First-principles data

According to PBE+D3(BJ), MoS<sub>2</sub>Te<sub>2</sub>W (P3m1, No. 156) ((0001)-plane biaxial strain: +4.5%, cell clamped out of plane) has a mean nearest-neighbor separation of 2.554 Å, a minimum distance from Te to its nearest neighbors of 2.736 Å and a longest Te bond length in the first coordination shell of 2.741 Å. At the DFT-PBEsol level, CuSb<sub>2</sub>Si (P4/mmm, No. 123) (pressurized to 6 GPa) shows a relative change in volume ΔV/V<sub>0</sub> of -6.046 %. According to DFT-PBE, AsGePd (F-43m, No. 216) has a formation enthalpy of -0.19 eV per atom. According to GLLB-SC, Se<sub>5</sub>TaV (Pm, No. 6) (-1% isotropic strain within the (001) plane) has a hole conductivity effective mass (directional harmonic mean) of 1.189 m_e. At the r²SCAN+rVV10 level, bismuth manganite (R3m, No. 160) shows a volume per atom of 12.4 Å^3/atom. At the DFT-PBE level, rhombohedral Sb (R-3m) (-0.5% biaxial strain in the (0001) plane) (remark: without LO-TO splitting) shows a highest optical phonon frequency at Γ of 153 cm^-1. In experiments on Sb (R-3m), the highest zone-centre phonon is 150 cm⁻¹ (at room temperature, by Raman spectroscopy, on crystalline antimony of 99.999% purity). At the DFT (r2SCAN) level, CS<sub>4</sub>Sn (C2/m, No. 12) shows a hole conductivity effective mass (directional harmonic mean) of 0.211 m_e. At the DFT-PBE level, Cd<sub>4</sub>MnS<sub>5</sub> (P3m1, No. 156) shows a volume per atom of 25.3 Å^3/atom. At the rev-vdW-DF2 level, WTiMo2Se8 (Pmm2) shows a ρ of 7.045 g/cc, a mean nearest-neighbor separation of 2.541 Å, a unit-cell edge length a of 3.331 Å, a cell length b of 12.87 Å, a unit cell dimension c of 5.804 Å and a mean distance between the selenium site and the 3 closest atoms of 2.548 Å. At the DFT-PBE level, gallite (copper gallium sulfide) shows a volume per atom of 19.5 Å^3/atom. When it is measured, the volume is 18.72 Å³/atom (diffraction). According to SevenNet-0 (machine-learned potential), FeGaO<sub>6</sub>Sb<sub>2</sub> (R3, No. 146) (-4.5% isotropic strain within the (0001) plane) has a volume per atom of 12.0 Å^3/atom. At the DFT-PBEsol level, Al<sub>2</sub>O<sub>6</sub>ScY (P4/mmm, No. 123) shows a hole conductivity effective mass (directional harmonic mean) of 0.681 m_e.